Within PBEsol+D3(BJ), Al2PSb (space group P3m1, No. 156) is found to have a calculated band gap of 0.3 eV.

Within PBE0, Ti2Pt2SnSi (space group R3m) is found to have a calculated band gap of 2.1 eV.

Al3AsSb2 (space group I-4m2, No. 119) was studied in DFT-HSE06, where its calculated band gap equals 1.6 eV.

HfSnPtSe6 (space group Cm, No. 8) was studied in HSE06+D3(BJ), where its calculated band gap equals 1.1 eV.

Sr3BN3 (space group P4/mmm, No. 123) was studied in TASK, where its calculated band gap equals 2.0 eV.

Within DFT-HSE06, LaLuAg2Cu2Zn6 (space group Imm2) (-1.6% biaxial strain in the (010) plane) is found to have a calculated band gap of 0.0 eV.

LiSnGaF6 (space group P312, No. 149) was studied in DFT-HSE06, where its calculated band gap equals 5.2 eV.

Within rev-vdW-DF2, Mg2Cd3STe4 (space group R3m, No. 160) is found to have a calculated band gap of 0.6 eV.

RbHgScF6 (space group P312, No. 149) was studied in DFT-HSE06, where its calculated band gap equals 5.4 eV.

CsRbLi2I4 (space group Imm2, No. 44) (-2% biaxial strain in the (100) plane) was studied in DFT-PBEsol, where its calculated band gap equals 3.6 eV.

Within revTPSS, Ca2AuO2Cl (space group R-3m) is found to have a calculated band gap of 3.0 eV.

Within DFT-HSE06, Zn4SSe3 (space group Cm, No. 8) is found to have a calculated band gap of 2.5 eV.

Be2Cd3STe4 (space group Imm2, No. 44) (at 6 GPa) was studied in DFT-r2SCAN, where its calculated band gap equals 1.6 eV.

Co2MnNiB2 (space group Fmm2) (+0.75% shear strain between [001] and [100]) was studied in r2SCAN+rVV10, where its calculated band gap equals 0.0 eV.

Si2CSn (space group Fmm2, No. 42) (+2.4% biaxial strain in the (001) plane) was studied in DFT-HSE06, where its calculated band gap equals 0.4 eV.

BaAs2P (space group C2/m) was studied in DFT (LDA) (remark: doubtful: the gap is so narrow that the bands may be crossed or inverted), where its calculated band gap equals 0.1 eV.

Within DFT-PBEsol, Ca2PF (space group Pmmn, No. 59) (+2% biaxial strain in the (001) plane) is found to have a calculated band gap of 1.1 eV.

Within DFT-PBEsol, B3 beryllium selenide (+3% shear strain between [001] and [110]) is found to have a calculated band gap of 2.3 eV. Measurements on unstrained BeSe (adamantine, F-43m) find a band gap of 4.3 eV (300 K).

ZnAlBiTe (space group R3m, No. 160) was studied in DFT-PBEsol, where its calculated band gap equals 0.2 eV.

NiPSe (space group P3m1, No. 156) was studied in DFT-HSE06, where its calculated band gap equals 0.0 eV.

Within OFR2, Cs2NaZnF6 (space group Fm-3m, No. 225) (at 4 GPa) is found to have a calculated band gap of 0.0 eV.

Within DFT-PBEsol, antiperovskite Ni3InN is found to have a calculated band gap of 0.0 eV.

Within TM, BaCuSn2Ge (space group I4mm) is found to have a calculated band gap of 0.0 eV.

aluminium monosulfide (space group R-3m, No. 166) was studied in N12-SX, where its calculated band gap equals 2.1 eV.

Pb5STe4 (space group R-3m, No. 166) was studied in DFT-HSE06, where its calculated band gap equals 1.0 eV.

Within PBEsol+D3, Li4OBr2 (space group I4/mmm, No. 139) (+2.25% uniaxial strain along [110]) is found to have a calculated band gap of 4.5 eV.

ZnInNO (space group Pmc21, No. 26) was studied in DFT-HSE06, where its calculated band gap equals 1.1 eV.

Within DFT-HSE06, ilmenite-type SnTiO3 (space group R-3, No. 148) (remark: doubtful: it relaxed to a cell whose proportions differ from the given one's by over 8%) is found to have a calculated band gap of 2.6 eV. As measured, it has a band gap of 1.82 eV (powder, diffuse reflectance).

CsKAgSb (space group P21/m, No. 11) (-2.4% biaxial strain in the (001) plane) was studied in DFT-PBEsol, where its calculated band gap equals 1.0 eV.

NaK2Cl3 (space group I4/mmm, No. 139) was studied in DFT-HSE06, where its calculated band gap equals 6.2 eV.

Within r2SCAN+D4, KNa2H2F (space group Amm2, No. 38) is found to have a calculated band gap of 4.1 eV.

BaCu2S2 (space group I41/amd) (-3% biaxial strain in the (001) plane) was studied in HSE03, where its calculated band gap equals 2.4 eV. Measurements on unstrained BaCu2S2 (phase not stated) find a band gap of 2.3 eV.